triclinic YGaAl6O12 in P1 by r²SCAN -> volume 10.3 Å³ per atom
alpha-GeTe in R3m, +1.6% biaxial strain in the (11-20) plane by GGA-PBEsol -> lowest optical phonon at the zone centre (negative if imaginary) 78.32 cm⁻¹
Cu3Au-type ZnPt3 by AM05 -> energy of formation -0.32 eV per atom
monoclinic TiSn2PtSe8 in C2/m by r²SCAN -> density 6.068 g/cm³, mean distance to the nearest neighbour 2.564 Å, lattice constant a 12.90 Å, lattice constant b 7.736 Å, lattice constant c 7.361 Å, β of the conventional cell 124.1 °
monoclinic diindium trioxide in C2/m by HSEsol -> calculated smallest direct gap 2.167 eV [observed: In2O3 (cubic, Ia-3): band gap 2.8 eV]
hcp copper by LDA -> density of states within about 0.2 eV of the Fermi level 0.312 states/eV per atom, mean Fermi velocity 9.997 10⁵ m/s
monoclinic ordered MoSSe0.25Te0.75 in Cm by GLLB-SC (remark: doubtful: the gap is so narrow that the bands may be inverted) -> mean electron mass 0.61 electron masses
monoclinic ZrNb7 in P2/m, -1.5% biaxial strain in the (100) plane by SevenNet-0 (machine-learned potential) -> energy relative to the unstrained cell 4.210 meV/atom, mean in-plane stress, positive in tension -2.625 GPa
trigonal PtCu in P3m1 by GGA-PBE -> density of states within about 0.2 eV of the Fermi level 0.541 states/eV per atom
orthorhombic GeSi2O6 in C222, +1.5% uniaxial strain along [001] by rigid-ion Morse (force field) -> volume 14.9 Å³ per atom
tetragonal HfVO4 in I-4m2, spins ferromagnetic by RPBE -> largest spin moment on one atom 0.970 μB
AlBNAs in P-6m2 by PBE+D3 -> bulk modulus 71 GPa
Hf2Ti2NbN5 in R3m by PET-OMat-S (machine-learned potential) (remark: without LO-TO splitting) -> top optical phonon 546 cm⁻¹
rhombohedral ordered OsGe0.25Si0.75 in R3 by PET-OMat-S (machine-learned potential) -> shear modulus (Hill average) 68.10 GPa, Young's modulus (Hill average) 183.4 GPa, elastic constant C11 345.4 GPa, elastic constant C12 150.7 GPa, elastic constant C13 109.7 GPa, elastic constant C33 364.9 GPa
tetragonal niobium monoarsenide in I4_1md by GGA-PBEsol -> bulk modulus 178 GPa [observed: bulk modulus 179.6 GPa (tetragonal, powder, 300 K, high-pressure XRD)]
monoclinic Zn2Al5 in C2/m, +3% biaxial strain in the (001) plane, other dimensions held by r²SCAN -> density of states within about 0.2 eV of the Fermi level 0.352 states/eV per atom, mean in-plane stress, positive in tension 5.281 GPa
rhombohedral GeBi2Te4 in R-3m by rev-vdW-DF2 -> mean electron mass 0.12 electron masses
orthorhombic InGa2As2Sb in Imm2 by r²SCAN+rVV10 -> volume 26.2 Å³ per atom
SrBiNO2 in I4/mcm by MACE-MPA-0 (machine-learned potential) -> volume 15.5 Å³ per atom
monoclinic Ca2FeSbO6 in P2_1/m by r²SCAN -> largest spin moment on one atom 4.080 μB
cubic CuAl5Se8 in F-43m by HSE06 -> calculated band gap 1.63 eV
trigonal ordered CdSe0.5Te0.5 in P3m1, -1% biaxial strain in the (11-20) plane by PET-MAD-S 1.6 (machine-learned potential) -> lowest optical phonon at the zone centre (negative if imaginary) 27.83 cm⁻¹
rhombohedral Pd2Co3 in R-3m by EAM (force field) -> elastic constant C44 55.00 GPa
PtAu in R-3m by RPBE -> volume 17.2 Å³ per atom
Sr2AlSbO6 in Fm-3m, +2.25% uniaxial strain along [110], other dimensions held by GGA-PBE -> static permittivity 23.9
trigonal Ge3C in P-3m1 by GGA-PBE -> density of states within about 0.2 eV of the Fermi level 0.119 states/eV per atom
pyrophanite (MnTiO3) in R-3, -4.5% biaxial strain in the (0001) plane by HSE06 -> net moment 0.00 μB per atom
Mg3Bi2 in Pn-3m by GGA-PBE -> energy of formation -0.11 eV per atom [observed: Mg3Bi2 (P-3m1): formation enthalpy -36.5 kcal/mol]
rock-salt caesium fluoride in Fm-3m, +3% biaxial strain in the (001) plane, other dimensions held by GGA-PBE -> energy relative to the unstrained cell 5.869 meV/atom, mean in-plane stress, positive in tension 1.221 GPa
Sc2AlN3 in C2/m by GGA-PBE -> hole mass (harmonic mean over directions) 0.405 m_e
hexagonal Nb5N6 in P6_3/mcm, +3% biaxial strain in the (11-20) plane by LDA -> lattice constant a 5.247 Å, lattice constant c 10.57 Å, density 7.417 g/cm³, mean distance to the nearest neighbour 2.138 Å, shortest distance from Nb to its first shell of neighbours 2.126 Å, longest distance from Nb to its first shell of neighbours 2.207 Å [observed: unstrained Nb5N6 (P63/mcm): a = 5.193, c = 10.38 Å (diffraction)]
monoclinic ZrPtSe4 in P2/m by r²SCAN+rVV10 -> hole mass (harmonic mean over directions) 0.363 m_e, shear modulus (Hill average) 20.09 GPa, Young's modulus (Hill average) 50.68 GPa, Poisson's ratio (Hill average) 0.262